DFT results

Calculations on Ti2NF2Cl (space group Pmmm) (-2% uniaxial strain along [010]) with PET-OMAD-S (machine-learned potential) yield a volume of 13.0 Å³/atom.
With DFT-PBEsol, we obtain for ordered In0.5Ga0.5Se (space group P4/mmm) a density of states within about 0.2 eV of the Fermi level of 0.410 states/eV per atom, a shear modulus (Hill average) of 22.17 GPa, a Young's modulus (Hill average) of 59.39 GPa, an elastic constant C11 of 91.36 GPa, an elastic constant C12 of 53.59 GPa and an elastic constant C13 of 39.04 GPa.
Calculations on Cd2SeTe (space group Cm) (-1% biaxial strain in the (001) plane) with DFT-PBEsol (remark: doubtful: the gap is so narrow that the bands may be inverted) yield a hole mass (harmonic mean over directions) of 0.121 m_e.
With DFT (r2SCAN), we obtain for chromium diantimonide (CrSb2) (space group Fdd2) (-1.5% (010) biaxial strain) a density of states within about 0.4 eV of the Fermi level of 0.249 states/eV per atom and a largest spin moment on one atom of 3.057 μB. In the lab, unstrained CrSb2 (Pnnm) shows an ordered moment of 1.94 μB (for Cr, by neutron diffraction).
Calculations on ScAl3N4 (space group Cm) (+1% biaxial strain in the (100) plane) with DFT (r2SCAN) yield a longest distance from N to its first shell of neighbours of 2.138 Å and a strain normal to the (100) plane of -1.008 %.
Calculations on KAg2AsO4 (space group I-42m) (-1.5% uniaxial strain along [110]) with DFT-PBE yield a volume of 16.2 Å³/atom. In experiments on unstrained KAg2AsO4 (I-42m), the volume is 15.42 Å³/atom (293 K, diffraction).
With r2SCAN+D3(BJ), we obtain for BiGaSe2Te (space group P3m1) a formation energy of -0.34 eV/atom.
With DFT (LDA), we obtain for ordered Ba0.5Ca0.5ZrO3 (space group P4/mmm) a volume of 13.7 Å³/atom.
With rev-vdW-DF2, we obtain for BN (space group P-6m2) (+3% biaxial strain in the (0001) plane) (remark: without LO-TO splitting) a highest zone-center phonon frequency of 1187 cm-1. In experiments on unstrained BN (hexagonal layered (h-BN), P63/mmc), the highest zone-centre phonon is 1365 cm⁻¹ (powder, Raman spectroscopy).
With SevenNet-l3i5 (machine-learned potential), we obtain for SrZn2Ge2 (space group I4/mmm) a volume of 21.1 Å³/atom.
With r2SCAN+rVV10, we obtain for L12 PdFe3 (space group Pm-3m) a density of states within about 0.2 eV of the Fermi level of 0.949 states/eV per atom, a mean Fermi velocity of 3.235 10⁵ m/s, a spin polarisation near the Fermi level of -73.71 % and a largest spin moment on one atom of 3.075 μB.
With DFT (LDA), we obtain for ordered GaP0.5As0.25Sb0.25 (space group Cm) (remark: doubtful: the gap is so narrow that the bands may be inverted) a mean electron effective mass of 0.06 m_e.
Calculations on Na5FeGe2O8 (space group C2) with DFT (r2SCAN) yield a largest spin moment on one atom of 4.030 μB.
Calculations on MnFe2Pt3Ni6 (space group Pmm2) (+1.5% shear strain between [001] and [100]) with DFT-PBEsol yield a density of states within about 0.4 eV of the Fermi level of 0.855 states/eV per atom, a spin polarisation near the Fermi level of -30.30 %, a largest spin moment on one atom of 3.355 μB, an energy relative to the unstrained cell of 1.180 meV/atom and a shear stress of 2.086 GPa.
With DFT-PBE, we obtain for BeZnSe2 (space group P3m1) a volume of 20.4 Å³/atom.
Calculations on TiMo3N4 (space group P2/m) (-2.4% biaxial (100) strain at constant perpendicular cell length) with DFT (r2SCAN) yield a mean distance to the nearest neighbour of 2.112 Å, a shortest distance from N to its first shell of neighbours of 2.094 Å and a longest distance from N to its first shell of neighbours of 2.166 Å.
With PBE+D3(BJ), we obtain for AgCuCl2 (space group P-4m2) a volume of 19.5 Å³/atom.
With PET-OMat-S+D3(BJ) (machine-learned potential), we obtain for Li3CuO3 (space group P4_2/mnm) (+3% biaxial (001) strain at constant perpendicular cell length) an energy relative to the unstrained cell of 9.472 meV/atom and a mean in-plane stress, positive in tension of 5.244 GPa.
With SevenNet-0 (machine-learned potential), we obtain for Sn2ZrTiO6 (space group Amm2) (-1.5% biaxial strain in the (001) plane) a volume of 14.2 Å³/atom.
With CHGNet 0.3.0 (machine-learned potential), we obtain for ScGaO3 (space group R3c) (at 10 GPa) a volume of 10.4 Å³/atom.
Calculations on ordered TiGa0.5Al0.5 (space group Pmmm) (-2% (001) biaxial strain) with LAK yield a density of states within about 0.2 eV of the Fermi level of 0.682 states/eV per atom.
With DFT-PBE, we obtain for LiMg6FeO8 (space group P4/mmm) a net magnetic moment of 0.22 μB/atom.
With PBE+D3(BJ), we obtain for AlBNAs (space group P-6m2) (remark: doubtful) a hole mass (harmonic mean over directions) of 0.223 m_e.
Calculations on Sn2GeSi5 (space group Cm) with LAK (remark: doubtful: it includes the strain energy of another functional's geometry) yield a formation energy of 0.18 eV/atom.